Simulation summary

formula & symmetry & case & theory & result & observed \\
\hline
NaKSi$_2$O$_5$(011) slab & No. 14 & - & r²SCAN+rVV10 & surface energy 0.68 J/m² & - \\
Sc3B4O & P63/mmc & - & DFT-r2SCAN & magnetic moment 0.00 μB per atom & - \\
Sc3O4 & Cmcm & - & DFT-PBEsol & volume 10.9 Å³ per atom & - \\
ordered SnSe$_{0.75}$S$_{0.25}$ & No. 166 & - & DFT-HSE06 & calculated band gap 0.41 eV & SnSe0.75S0.25 (alloy, Pnma): band gap = 0.99 eV (77 K) \\
TaBO4 & I41/amd & temperature: 300, grain: 1000 & DFT-r2SCAN & lattice thermal conductivity in its best direction at 300 K by the Boltzmann equation in r2SCAN 51.95 W/(m K); mean lattice thermal conductivity with one isotope of each element at 300 K by the Boltzmann equation in r2SCAN 46.27 W/(m K); share of the heat-carrying phonons' scattering that is by four-phonon collisions at 300 K by the Boltzmann equation in r2SCAN 2.0 %; free path beyond which half of the heat is carried at 300 K by the Boltzmann equation in r2SCAN 190.5 nm; lattice thermal conductivity along a at 300 K by the Boltzmann equation in r2SCAN 43.19 W/(m K); lattice thermal conductivity along b at 300 K by the Boltzmann equation in r2SCAN 43.19 W/(m K) & - \\
Cd3In & R-3m & - & r²SCAN+rVV10 & calculated band gap 0.00 eV & - \\
GdMnCu$_4$ intermetallic & No. 216 & (110) facet & DFT-r2SCAN & work function 3.91 eV & - \\
MoSc$_2$As$_2$S$_2$ & No. 160 & - & DFT-r2SCAN & density 4.55 g/cm³; energy above competing phases 120 meV/atom; cohesive energy 4.95 eV/atom & - \\
PdV2Se6 & C2/m & - & r²SCAN+rVV10 & volume 20.3 Å³ per atom & - \\
lanthanum tin oxide (La$_8$Sn$_4$O$_3$) & No. 25 & - & r²SCAN+rVV10 & calculated band gap 0.00 eV & - \\
Ag3Sn2Ge3P6 & I-43m & temperature: 300, bands: hse06, doping: 18 & Boltzmann transport with scattering in proportion to the density of states (r²SCAN's bands fitted to HSE06's, with spin-orbit coupling) & Seebeck coefficient with 10¹⁸ electrons per cm³ at 300 K, with scattering in proportion to the density of states -387 μV/K; Seebeck coefficient with 10¹⁸ holes per cm³ at 300 K, with scattering in proportion to the density of states 643 μV/K & - \\
NF$_3$ & No. 220 & - & r²SCAN+rVV10 & formation energy -0.56 eV per atom & - \\
mercury tin arsenide (HgSnAs$_2$) & No. 122 & - & HSE06 with spin-orbit coupling & inversion energy by HSE06 (negative if inverted) -0.77 eV & - \\
scandium tantalum rhenium carbide (Sc$_2$TaReC$_4$) & No. 194 & - & DFT-r2SCAN & density 9.37 g/cm³; energy above competing phases 22 meV/atom; cohesive energy 7.37 eV/atom; states at Fermi level 0.07 per eV per atom & - \\
Cu3AgBe2 & Imm2 & spin-orbit: if heavy & DFT-r2SCAN & logarithmic mean energy of the phonons that couple 20.8 meV; London penetration depth without defects in r2SCAN, with any correction for spin-orbit coupling 37 nm; coherence length without defects in r2SCAN, with any correction for spin-orbit coupling 7542 nm; product of λ and the phonons' mean square energy in r2SCAN, with any correction for spin-orbit coupling 340 meV² & - \\
antiperovskite SnCa$_3$O(211) slab & - & - & DFT-r2SCAN & surface energy 0.99 J/m² & - \\